Task: estimate the PET-OMAD-S (machine-learned potential) result for Ga3Al2AsSb4 [Imm2].
Answer: average volume per atom 27.5 A^3/atom

Q: What does DFT-PBEsol give for zincblende SnSi (ε_biax = -3% in the (111) plane)?
A: The average volume per atom is 25.7 A^3/atom.

Task: estimate the DFT-PBEsol result for Rb2VNbO6 [Fm-3m].
Answer: average volume per atom 12.2 A^3/atom

Task: estimate the LAK result for CaHF [F-43m].
Answer: average volume per atom 13.5 A^3/atom

Q: What does PET-MAD-S 1.6 (machine-learned potential) give for ZrTi4N5 [I4/m]?
A: The average volume per atom is 10.1 A^3/atom.

Task: estimate the DFT-PBE result for Rb4PtPdF12 [R-3m].
Answer: average volume per atom 18.9 A^3/atom

Task: estimate the MACE-MPA-0 (machine-learned potential) result for GeHf3O8 [Cmcm].
Answer: average volume per atom 12.0 A^3/atom

Task: estimate the DFT (r2SCAN) result for Ga4As3Sb [Pmm2].
Answer: average volume per atom 24.2 A^3/atom

Task: estimate the PET-MAD-S 1.6 (machine-learned potential) result for WGeSi [I4mm].
Answer: average volume per atom 14.2 A^3/atom

Q: What does DFT-PBE give for GeNbCSn [Pmm2]?
A: The average volume per atom is 20.8 A^3/atom.

Task: estimate the PET-MAD-S 1.6 (machine-learned potential) result for GaBAs2 [R3m] (at 12 GPa).
Answer: average volume per atom 16.2 A^3/atom

Q: What does Tersoff (force field) give for SiGe [P3m1]?
A: The average volume per atom is 21.3 A^3/atom.

Task: estimate the PBE+U result for Ca3MnO4F [Cc].
Answer: average volume per atom 13.1 A^3/atom

Q: What does rev-vdW-DF2 give for AgAuB2C2 [P-3m1]?
A: The average volume per atom is 11.1 A^3/atom.

Q: What does SevenNet-l3i5 (machine-learned potential) give for Al5InWO12 [P1]?
A: The average volume per atom is 10.0 A^3/atom.

Task: estimate the DFT-PBE result for Ca3HfZr2O9 [Cmmm].
Answer: average volume per atom 14.1 A^3/atom

Q: What does DFT-PBEsol give for La6CdInC2 [P4/mmm]?
A: The average volume per atom is 27.5 A^3/atom.

Task: estimate the MACE-MPA-0 (machine-learned potential) result for NbO2 [I41/a].
Answer: average volume per atom 12.2 A^3/atom

Task: estimate the DFT (r2SCAN) result for YInF6 [P4/mmm].
Answer: average volume per atom 19.2 A^3/atom

Task: estimate the DFT-PBE result for Na2Nb2O3S3 [R3].
Answer: average volume per atom 17.1 A^3/atom

Q: What does DFT-PBE give for Ta5Ge3 [I4/mcm]?
A: The average volume per atom is 16.8 A^3/atom.

As measured, unstrained CsSbP2O8 (P-3) has a volume of 15.50 Å³/atom (293 K, diffraction).
Task: estimate the optB88-vdW result for CsSbP2O8 [P-3] (-1.6% uniaxial strain along [0001]).
Answer: average volume per atom 15.6 A^3/atom

Q: What does PBE+D3(BJ) give for SnNbS2Se2 [P3m1]?
A: The average volume per atom is 21.2 A^3/atom.

Task: estimate the DFT-PBEsol result for Ba2TiZrO6 [P4/mmm].
Answer: average volume per atom 13.7 A^3/atom